Simulation summary

* Ca2Pb3Ge3 (space group P-4m2): DFT (PBEsol) average volume per atom 24.2 Å³/atom
* Bi₄Sb₂Te₅Se (space group P3m1), (0001)-plane biaxial strain: +2%: DFT-LDA (remark: doubtful: the gap is so narrow that the bands may be crossed or inverted) calculated lowest direct bandgap 0.108 eV
* HfMn₂ (space group P6₃/mmc), (112̄0)-plane biaxial strain: +2%: LAK density of states within about 0.4 eV of the Fermi energy 1.066 states/eV per atom
* Y₂OTe₂ (space group P6̄m2), uniaxial [0001] strain of -1%: r2SCAN meta-GGA average volume per atom 27.6 Å³/atom
* Li7Co3Mn2O12 (space group C2/m): PBE+U calculated band gap on the k-point mesh, which may exceed the true gap (0 if below 0.1 eV) 1.73 eV
* FeZn₁₃ (space group C2/m): CHGNet 0.3.0 (machine-learned potential) average volume per atom 14.6 Å³/atom [observed: volume = 14.66 Å³/atom (293 K, diffraction)]
* Sr₃ZnHF₇ (space group Amm2): DFT (PBEsol) density ρ 4.308 g/cm^3, mean nearest-neighbour distance 2.280 angstrom, cell length a 3.845 angstrom, b lattice parameter 8.024 angstrom, lattice parameter c 11.55 angstrom, average nearest-neighbor distance at the 8-coordinate Zn site 2.291 angstrom
* titanium dioxide-II: DFT-LDA average volume per atom 9.9 Å³/atom [observed: TiO2 (P42/mnm): volume = 10.38 Å³/atom (diffraction)]
* Ca₃SiO (space group Imma), (001)-plane biaxial strain: -1%: DFT (PBE) average volume per atom 20.8 Å³/atom [observed: unstrained Ca3SiO (Pnma): volume = 20.98 Å³/atom (diffraction)]
* Ge₃SSe₂ (space group Immm): PET-MAD-S 1.6 (machine-learned potential) (remark: without LO-TO splitting) top zone-centre optical mode 174 cm⁻¹
* Hf₅TiN₆ (space group P3̄m1): r2SCAN+SOC density of states within about 0.4 eV of the Fermi energy 0.312 states/eV per atom
* fcc tin: DFT (PBE) DOS at the Fermi level 0.556 states/eV per atom, mean Fermi speed 14.46 10⁵ m/s, Hill shear modulus 5.83 GPa, Hill Young's modulus EH 16.77 GPa, elastic stiffness c11 47.24 GPa, elastic stiffness c12 45.42 GPa [observed: Sn (I41/amd): Young's modulus = 50 GPa; Sn (β, I41/amd): shear modulus = 18 GPa]
* SrMgSeTe (space group R3m), with the lattice vectors of BaMgSeTe: PBE0@PBE calculated Eg 2.88 eV
* CoCO3 (space group R-3c), +1.5% uniaxial strain along [0001]: HSE06 hybrid DFT magnetization M 0.00 μB per atom
* lithium niobite (LiNbO₂), (0001)-plane biaxial strain: +3%: MACE-MPA-0 (machine-learned potential) elastic strain energy 25.42 meV per atom, average of the two in-plane principal stresses (tension taken as positive) 12.92 GPa
* YSbO₄ (space group I4₁/amd): DFT (PBEsol) average volume per atom 14.6 Å³/atom
* CuSnO₂ (space group P4mm), uniaxial [100] strain of -1%: r2SCAN+D3(BJ) density of states within about 0.2 eV of the Fermi energy 0.363 states/eV per atom, mean Fermi speed 3.880 10⁵ m/s
* InGaAlAs3 (space group Pmm2): DFT (PBEsol) density ρ 4.924 g/cm^3, mean nearest-neighbour distance 2.493 angstrom, cell length a 4.103 angstrom, b lattice parameter 4.106 angstrom, lattice parameter c 17.47 angstrom, average nearest-neighbor distance at the 4-coordinate As site 2.518 angstrom
* MgFeF4 (space group Cmmm): PBE+U average volume per atom 12.0 Å³/atom
* WAs₂O₇ (space group P2₁/c), (010)-plane biaxial strain: +0.8%: HSE06@PBE calculated Eg 4.09 eV
* InGaAl₂Sb₄ (space group Pmm2), under 1 GPa pressure: HSE06@PBE calculated lowest direct bandgap 1.333 eV
* ordered Cd₀.₅Zn₀.₅Te (space group P4̄m2), (110)-plane biaxial strain: -2.4%: DFT (PBEsol) average volume per atom 30.3 Å³/atom
* InAl2P3 (space group Pmm2), -3.6% biaxial strain in the (010) plane, other dimensions held: DFT (PBE) min. optical phonon freq. at Γ (imag. as negative) 57.94 cm⁻¹
* ordered W₀.₅Mo₀.₅Te₂ (space group P3̄m1): rev-vdW-DF2 calculated lowest direct bandgap 0.886 eV
* ordered Sn₀.₅Ge₀.₅O₂ (space group Cmmm), uniaxial [100] strain of -0.8%: HSE06@PBE calculated lowest direct bandgap 2.404 eV
* delta2-molybdenum mononitride: LDA (VWN) density of states within about 0.2 eV of the Fermi energy 0.483 states/eV per atom, mean Fermi speed 6.885 10⁵ m/s
* ordered InP₀.₇₅As₀.₂₅ (space group Pmm2): r2SCAN meta-GGA calculated Eg 0.75 eV
* InGa2N2Bi (space group P3m1): DFT (PBEsol) density ρ 7.481 g/cm^3, mean nearest-neighbour distance 2.134 angstrom, cell length a 3.315 angstrom, lattice parameter c 11.46 angstrom, average nearest-neighbor distance at the 4-coordinate N site 2.031 angstrom
* NiAs-type nickel(II) telluride (space group P6₃/mmc), (0001)-plane biaxial strain: -1.5%: SevenNet-l3i5 (machine-learned potential) average volume per atom 18.2 Å³/atom [observed: unstrained NiTe (P63/mmc): volume = 18.15 Å³/atom (diffraction)]
* V₄CN₃ (space group P3m1), under 1.5 GPa pressure: DFT (PBE) average volume per atom 10.9 Å³/atom
* ordered MgS₀.₆Se₀.₄ (space group R3m): PET-MAD-S 1.6+D3(BJ) (machine-learned potential) min. optical phonon freq. at Γ (imag. as negative) 39.65 cm⁻¹
* rubidium hexafluorostannate (space group P3̄m1), with the lattice vectors of Rb₂GeF₆: DFT (PBE) ε(0) 6.3